Computed values

Compound, Symmetry, Functional, Result, observed
Rb2MnH5, P4/mmm, DFT-r2SCAN, maximum integrated spin magnetization within an atomic sphere 2.87 μ_B, -
τ7-Fe2Al3Si3, -, DFT-r2SCAN, ε2 at 0.5 eV excluding the intraband (Drude) term 27; ε2 at 0.75 eV excluding the intraband (Drude) term 18; ε2 at 1 eV excluding the intraband (Drude) term 12; ε2 at 1.25 eV excluding the intraband (Drude) term 12; ε2 at 1.5 eV excluding the intraband (Drude) term 13; ε2 at 2 eV excluding the intraband (Drude) term 16, -
Ca7TaSi2N9, P21/m, DFT-r2SCAN, electric field gradient Vzz at Ta 35.2 ×10²¹ V/m²; EFG asymmetry parameter η at the Ta site 0.14; magnitude of e²qQ/h at the Ta site 2696 MHz; highest ν_NQR(Ta) 576 MHz, -
KAg2RhCl8, P-1, r2SCAN+rVV10, atomic volume 23.4 Å3/atom, -
Ca3Al2N4, P212121, DFT-r2SCAN, formation enthalpy -1.34 eV per atom, -
SrMo2O4(PO4)2, P21/c, r2SCAN shifted to the HSE06 gap, optical absorption edge at 1 μm⁻¹ (direct transitions only) 4.29 eV; calculated energy difference ΔE (absorption onset minus band gap) 0.10 eV; optical absorption edge at 10 μm⁻¹ (direct transitions only) 4.77 eV; direct optical absorption coefficient α at λ = 589 nm 0.00 per μm; limiting efficiency of a 0.5-micrometre-thick solar cell based on the direct absorption spectrum 0.0 %, -
Rb2MgH2F2, I4/mmm, DFT-r2SCAN, effective hole mass parallel to the ab plane 1.1 m_0, -
In3Ga4, I4/mmm, DFT-r2SCAN, ε2 at 0.5 eV excluding the intraband (Drude) term 215; ε2 at 0.75 eV excluding the intraband (Drude) term 72; ε2 at 1 eV excluding the intraband (Drude) term 50; ε2 at 1.25 eV excluding the intraband (Drude) term 50; ε2 at 1.5 eV excluding the intraband (Drude) term 40; ε2 at 2 eV excluding the intraband (Drude) term 15, -
Pd2Au3Sn8, P2/m, DFT-r2SCAN, shear elastic modulus 21.2 GPa; modulus of elasticity in tension 58.2 GPa; Poisson's ratio (μ) 0.37; theoretical density 9.44 g/cm³; bulk modulus under hydrostatic loading 74.7 GPa; elastic anisotropy index Aᵁ 2.6, -
CaLaIn, P63/mmc, DFT-r2SCAN, n(La 5d) per atom summed over filled states 2.4; normalized first moment of the occupied La 5d projected density of states about EF -1.39 eV; n(La 4f) per atom summed over filled states 0.1; normalized first moment of the occupied La 4f projected density of states about EF -0.81 eV; n(In 5s) per atom summed over filled states 1.3; normalized first moment of the occupied In 5s projected density of states about EF -5.18 eV, -
Co2Ir, Immm, DFT-r2SCAN, atomic volume 12.4 Å3/atom, -
In5S8, F-43m, DFT-HSE06, max. abs. magnetic moment per S atom (within atomic spheres) 0.19 μ_B, -
BT2 (BaTi2O5), C2/m, DFT-HSE06, "calculated smallest direct band-gap energy Eg,dir 3.92 eV; calculated Eg (with SOC) 3.38 eV", "BaTi2O5 (C2): band gap = 3.4 eV (single crystal, optical absorption edge)"
Zr2GaGe3, Amm2, DFT-r2SCAN, average QTAIM atomic volume of Zr 14.6 Å3; average QTAIM atomic volume of Ga 17.6 Å3; average QTAIM atomic volume of Ge 20.6 Å3, -
Ag2PtF8, C2/m, DFT-r2SCAN, density of states effective mass for electrons 5.9 m_0; effective density of states in the conduction band at 300 K 3.6e+20 cm^-3; separation between the lowest conduction band and the next one of the same spin 0.02 eV; mh 5.9 m_0; hole density-of-states effective mass 7.5 m_0; Nv at 300 K 5.1e+20 cm^-3, -
BaAgPuS3, Cmcm, r2SCAN+rVV10 shifted to the HSE06 gap, static refractive index n(0) 2.49; electronic contribution to the dielectric constant 6.19; 589 nm refractive index 2.86; Δn(λ → ∞) 0.153; birefringence Δn at 589 nm 0.588; optical absorption edge at 1 μm⁻¹ (direct transitions only) 1.89 eV, -